formula	space group	system	method	remark	formation energy [eV atom⁻¹]	experimental value
Ga3TeSeS	Cm	freestanding sheet, 1-layer	PET-OMAD-S+D3(BJ) (machine-learned potential)	-	-0.38	-
thallium(I) arsenate	P6<sub>3</sub>	-	MACE-MPA-0 (machine-learned potential)	-	-1.22	-
double perovskite Ba2ScTaO6	Fm-3m	-	r2SCAN meta-GGA	-	-3.54	-
Pb2Sn2SeTe3	C2/m	-	HSE06 hybrid DFT	doubtful: it includes the strain energy of another functional's geometry	-0.39	-
Zn<sub>4</sub>RuO<sub>6</sub>	R-3c	-	DFT (PBEsol)	-	-1.09	-
Co<sub>2</sub>Pt<sub>2</sub>NiRh<sub>2</sub>	Pm	-	r2SCAN meta-GGA	doubtful: it includes the strain energy of another functional's geometry	0.03	-
Ni<sub>4</sub>Cu<sub>3</sub>	I4/mmm	-	HSE06 hybrid DFT	doubtful: it includes the strain energy of another functional's geometry	0.05	-
NbW<sub>3</sub>Co<sub>3</sub>NiGe<sub>4</sub>	Pm	-	r2SCAN meta-GGA	-	-0.06	-
Y6SbTe3S2	C2/m	-	PET-MAD-S 1.6 (machine-learned potential)	-	-1.77	-
Sr4Te3	R-3m	-	r2SCAN meta-GGA	-	-1.70	-
La<sub>2</sub>MnReIn<sub>10</sub>	I4/mmm	-	DFT-LDA	doubtful: it includes the strain energy of another functional's geometry	-0.18	-
Cs<sub>2</sub>LiAgCl<sub>4</sub>	P4mm	-	HSE06 hybrid DFT	-	-1.68	-
Ni<sub>2</sub>CuAl	I-4m2	-	HSE06 hybrid DFT	doubtful: it includes the strain energy of another functional's geometry	-0.31	Ni2CuAl (alloy, Pm-3m): formation enthalpy = -155.6 kJ/mol (high-temperature direct reaction calorimetry)
Ga<sub>2</sub>Se<sub>2</sub>Te	I4<sub>1</sub>md	-	SG4	-	-0.46	-
Pb<sub>4</sub>TeSe<sub>3</sub>	C2/m	-	PET-OMAD-S (machine-learned potential)	-	-0.44	-
Ti<sub>3</sub>Ir<sub>3</sub>Si<sub>2</sub>Ge	P-6	-	DFT (PBEsol)	-	-0.92	-
Ag5F4Br	I4/m	-	PET-MAD-S 1.6 (machine-learned potential)	-	-1.04	-
Sr<sub>2</sub>In<sub>2</sub>Al	C2/m	-	r2SCAN+rVV10	-	-0.50	-
CaBiSe<sub>2</sub>Br	C2/m	-	PET-OMat-S+D3(BJ) (machine-learned potential)	-	-1.27	-
HfTiTe4	P2/m	sheet, 1 layer	r2SCAN meta-GGA	doubtful: it includes the strain energy of another functional's geometry	-0.87	-
AgZnCdGaTe4	Pm	-	PET-MAD-S 1.6 (machine-learned potential)	-	-0.41	-
Sc<sub>4</sub>Pd<sub>4</sub>SnPb	P4/m	-	DFT (PBEsol)	-	-0.86	-
strontium yttrium oxide	Fd-3m	-	BLYP	-	-3.73	-
FeCuO3	R-3	-	HSE06 hybrid DFT	not the ground state; doubtful: it includes the strain energy of another functional's geometry	-0.77	-
RaGa2Br6	R3	-	rVV10	-	-1.45	-
CaMgAgGa	F-43m	-	DFT-LDA	doubtful: it includes the strain energy of another functional's geometry	-0.31	-
ZnWSe4	Pnc2	-	DFT-LDA	doubtful: it includes the strain energy of another functional's geometry	-0.19	-
germanium selenide	Imm2	-	MS-PBEl	doubtful: it includes the strain energy of another functional's geometry	-0.10	GeSe (Pnma): formation enthalpy = -0.26066 eV/atom (298.15 K)
Hf<sub>2</sub>Ti<sub>4</sub>In<sub>2</sub>C	I4/mmm	-	PET-OMAD-S (machine-learned potential)	doubtful: it relaxed to a cell whose proportions differ from the given one's by over 8%	-0.39	-
Ba<sub>2</sub>PtSi	R3m	-	HSE06 hybrid DFT	doubtful: it includes the strain energy of another functional's geometry	-0.75	-
V8Sn	I4/mmm	-	PET-OMAD-S (machine-learned potential)	-	-0.03	-
ScInZnSe<sub>3</sub>	P2<sub>1</sub>/m	-	r2SCAN meta-GGA	-	-1.14	-